Ru4GeSi3 (R3) by r2SCAN => lowest optical-branch frequency at the BZ center (negative for an imaginary mode) 152.9 cm^-1
Tl2PBr (P4/mmm) by SevenNet-0 (machine-learned potential) => C44 5.41 GPa, isotropic Poisson ratio (VRH) 0.416, longitudinal wave velocity of the polycrystalline aggregate 2.467 km/s, S-wave velocity of the polycrystalline material 0.937 km/s, θ_D from elastic constants 107.9 K
HfO2 (Pbcn) by r2SCAN+rVV10 => volume 12.0 Å³/atom [experiment: HfO2 (P21/c): volume = 11.53 Å³/atom (diffraction)]
demicheleite-(Br) (BiSBr) (Pnma), +3.6% uniaxial strain along [010] by r2SCAN+D3(BJ) => volume 27.7 Å³/atom [experiment: unstrained BiSBr (Pnma): volume = 26.00 Å³/atom (diffraction)]
MnFeCo (I4mm), +1% axial strain in the [100] direction by PBE => net magnetic moment μ 2.06 μB/atom
rock-salt HfC (Fm-3m) by MS2 => density of electronic states g(E) within roughly 0.2 eV on either side of the Fermi level 0.131 states/eV per atom
Hg2Zn2TeSe3 (Fmm2) by Stillinger-Weber (force field) => lowest optical-branch frequency at the BZ center (negative for an imaginary mode) 71.78 cm^-1
InI (Cmcm) by PBE => lowest optical-branch frequency at the BZ center (negative for an imaginary mode) 21.34 cm^-1
LaZn2 (Imma), biaxial ε_∥ = +0.8%, (001) plane by PET-OMAD-S (machine-learned potential) (remark: doubtful: it relaxed to a cell whose proportions differ from the given one's by over 8%) => volume 20.4 Å³/atom [experiment: unstrained LaZn2 (Imma): volume = 23.00 Å³/atom (diffraction)]
Ti (Im-3m) by PBE (remark: doubtful: the cell is unstable against strain in DFT) => C11 94.08 GPa, C12 115.2 GPa, C44 38.25 GPa
NiPd (Pm-3m) by PBE => net magnetic moment μ 0.51 μB/atom
rock-salt NaF (Fm-3m), biaxial ε_∥ = +2%, (001) plane by r2SCAN => crystal density 2.823 g/cm3, average nearest-neighbor distance 2.272 Å, shortest Na–neighbor distance in the first coordination shell 2.272 Å, longest Na bond length in the first coordination shell 2.331 Å, strain perpendicular to the (001) plane -0.595 % [experiment: unstrained NaF (Fm-3m): density = 2.805 g/cm³ (single crystal, 298 K)]
InAlAsP (R3m) by PBEsol (remark: without LO-TO splitting) => highest optical phonon frequency at Γ 379 cm^-1
ScHfC2 (R-3m) by SevenNet-0 (machine-learned potential) => Voigt–Reuss–Hill shear modulus 124.7 GPa, Hill-averaged Young's modulus 313.7 GPa, C11 380.8 GPa, C12 130.1 GPa, C13 141.7 GPa, C33 356.1 GPa
Ta4Al3Ru (Im-3m) by PET-OMat-S (machine-learned potential) (remark: without LO-TO splitting) => highest optical phonon frequency at Γ 300 cm^-1
Pb3TeO6 (Cmcm) by rev-vdW-DF2 => heat of formation -1.12 eV per atom